orthorhombic La2Ni2Cd (Cmmm, no. 65)
functional: r²SCAN
volume: 23.0 Å³ per atom

rhombohedral Mg(CH5N3)6(BH4)2 (R-3, no. 148)
functional: r²SCAN+rVV10
calculated least direct gap: 5.35 eV

monoclinic V3Te4 (C2/m, no. 12)
functional: r²SCAN
volume: 24.5 Å³ per atom
experimental value: volume = 22.29 Å³/atom (diffraction)

hexagonal ScFeGe (0001) surface (P-62m, no. 189), slab: large
functional: RPBE
adsorption energy of H by RPBE: -1.124 eV